At the G₀W₀@r2SCAN (with r2SCAN's spin-orbit coupling added) level, X2-Y₂SiO₅ shows a theoretical direct bandgap E_g,dir (G0W0 with SOC) of 7.30 eV and a theoretical minimum direct gap minus fundamental gap from G0W0 with spin-orbit coupling of 0.00 eV.
According to r2SCAN+rVV10, As4 Sr3 (Fdd2, no. 43) has a modulus of rigidity of 26 GPa and an elastic modulus (E) of 65 GPa.
At the r²SCAN level, a Cs1 Cu1 Se2(010) slab (Pmmm, no. 47) shows a work function Φ of 1.51 eV.
According to HSE06, with r2SCAN's spin-orbit correction, Ag2 Ba2 Se5 Th1 (C2/m, no. 12) has a theoretical band gap energy E_g of the photodiode material of 1.67 eV.
According to HSE, CeVO4Cl (C2/m) has a lattice contribution to the thermal conductivity at room temperature, maximum over all directions (Boltzmann transport, HSE06) of 3.12 W/m-K and a κ_L/κ_L,bulk for a grain size of 50 nm (HSE06, 300 K) of 76.3 %.
According to r2SCAN+rVV10, TiTc2Sb (Fm-3m) has a magnetic moment per atom of 0.00 Bohr magnetons per atom.
According to r²SCAN, Ag2 Ga2 S1 Se3 (C2, no. 5) has a lattice thermal conductivity along the most conductive direction at room temperature (BTE, r2SCAN) of 0.56 W/m-K.
At the Boltzmann equation in the hybrid HSE06 level, Ga1 Li1 O2 (Pna2₁, no. 33) shows a HSE06 BTE fraction of phonon thermal conductivity arising from intermode tunneling at room temperature of 1.07 %, a ratio of largest to smallest principal lattice thermal conductivity at room temperature from the phonon Boltzmann equation at the HSE06 level of 1.15, a phonon thermal conductivity κ_ph in the direction where it is lowest, from the Boltzmann equation with HSE06 at room temperature of 18.18 W/m-K, an avg. phonon linewidth/frequency (300 K, BTE, HSE06) of 1.00 % and an orientation-averaged phonon thermal conductivity at room temperature calculated with the HSE06 hybrid functional of 19.58 W/m-K. Experimentally, Ga1 Li1 O2 (Pna21) has a thermal conductivity of 17 W/(m K) (single crystal, 295 K, 3-omega).
According to r2SCAN+D4, S2 Sb4 Se1 (R3̄m, no. 166) has a volume of 27.2 Å³/atom.
According to r²SCAN, Ga2 Ge2 O7 (C2/c, no. 15) has a modulus of rigidity of 55 GPa and an elastic modulus (E) of 141 GPa.
At the r²SCAN level, an Ag2 Hg1 S3 Se1 Si1(111̄) slab (Cm, no. 8) (remark: perhaps lowered by a distortion) shows a surface formation energy of 0.32 J/m².
At the r2SCAN with the coupling to phonons level, Nb1 Si1 (Cmcm, no. 63) shows an electronic heat capacity coefficient γ_el (r2SCAN functional) of 4.49 mJ/(mol K²).
According to r2SCAN+rVV10, Ga2 Mg2 S5 (P3̄m1, no. 164) has an exfoliation energy (E_exf) of 16.1 meV/Å².
According to G₀W₀@r2SCAN, Ca2 O8 Ti3 (C2/m, no. 12) has a theoretical direct bandgap E_g,dir (G0W0 with SOC) of 5.07 eV and a theoretical minimum direct gap minus fundamental gap from G0W0 with spin-orbit coupling of 0.18 eV.
At the r²SCAN level, Ge1 Se1 (R3m, no. 160) shows a magnetic moment per atom of 0.00 Bohr magnetons per atom.
At the r2SCAN+U level, Cs4FeO3 (P-1) shows a theoretical direct band gap of 1.94 eV.